| Compound | Space group | System | Method | ΔEf [eV per atom] | experiment |
|---|---|---|---|---|---|
| Ga3 Ge2 Ir1 Sc3 | Ima2, no. 46 | - | r2SCAN | -0.70 | - |
| Ge1 Pr1 Sc1 | I4/mmm, no. 139 | - | r2SCAN | -0.83 | - |
| As1 Li1 O3 | C2/c, no. 15 | - | r2SCAN+rVV10 | -1.73 | - |
| Al1 P1 Pd5 | P4/mmm, no. 123 | - | r2SCAN | -0.68 | - |
| Er1 Ru2 Zr1 | P4/mmm, no. 123 | - | r2SCAN | -0.62 | - |
| Cl1 Cr1 O1 | Pmmn, no. 59 | - | r2SCAN+rVV10 | -2.06 | formation enthalpy = -139 kcal/mol |
| In1 Sc1 Te2 | P-3m1, no. 164 | - | r2SCAN+rVV10 | -0.96 | - |
| Al2 C3 Zr5 | R-3m, no. 166 | - | r2SCAN | -0.81 | - |
| Ba2 Fe1 O6 Sn1 | I4/mmm, no. 139 | - | r2SCAN+U | -2.32 | - |
| Si1 Te1 Zr1 | P4/nmm, no. 129 | - | r2SCAN+D4 | -0.91 | - |
| Mg1 O5 Sn2 | Cmcm, no. 63 | - | r2SCAN+rVV10 | -2.15 | - |
| KScS2 | R-3m | - | PBE | -1.77 | - |
| Cr1 Ge1 Li1 O4 | P2/m, no. 10 | - | r2SCAN+U | -2.09 | - |
| ordered Ba₀.₇₅Sr₀.₂₅O | Pm-3m, no. 221 | - | r2SCAN | -2.78 | - |
| Am1 Ba1 O2 | R-3m, no. 166 | - | r2SCAN | -2.76 | - |
| delta′-Ti₂N | - | - | r2SCAN | -1.44 | Ti2N (P42/mnm): formation enthalpy = -397.4 kJ/mol (handbook value quoted as experimental) |
| Ca2 H5 Ir1 | I4mm, no. 107 | - | r2SCAN | -0.72 | - |
| Ba1 Si4 Th3 | Pmmn, no. 59 | - | PBE | -0.61 | - |
| Ba1 F1 Sb1 Zn1 | P4/nmm, no. 129 | - | r2SCAN+rVV10 | -2.03 | - |
| As9 Cs2 Pa6 | P-31m, no. 162 | - | PBE | -0.83 | - |
| ordered Rb₀.₅Na₀.₅AlSn₀.₅Si₀.₅ | P4/nmm, no. 129 | - | r2SCAN | -0.14 | - |
| B2 Be3 O6 | I-43m, no. 217 | - | r2SCAN | -2.78 | B2 Be3 O6 (phase not stated): formation enthalpy = -3105 kJ/mol, or -2.926 eV/atom (298 K) |
| B2 ScRh | Pm-3m, no. 221 | - | PBE | -1.01 | formation enthalpy = -189 kJ/mol, or -0.979 eV/atom |
| Cu4 Sn4 Tm3 | C2/m, no. 12 | - | r2SCAN | -0.53 | - |
| BaCuP | P63/mmc | - | r2SCAN+rVV10 | -0.90 | - |
| Lu2Ru | I4/mcm | - | PBE | -0.38 | - |
| Ge1 Ir1 V1 | Pnma, no. 62 | - | r2SCAN | -0.47 | - |
| Al2 Be2 O7 Sn1 | R32, no. 155 | - | r2SCAN+rVV10 | -2.67 | - |
| B1 Cl2 N1 Sr1 | R3m, no. 160 | treated as non-magnetic | r2SCAN+rVV10 | -2.27 | - |
| Ga2 S5 Zn2 | P-4, no. 81 | - | r2SCAN+rVV10 | -0.88 | - |
| Ca1 Pd2 Y2 | C2/m, no. 12 | - | r2SCAN | -0.69 | - |
| Be₃HCO₃(OH) | P1, no. 1 | - | r2SCAN | -2.00 | - |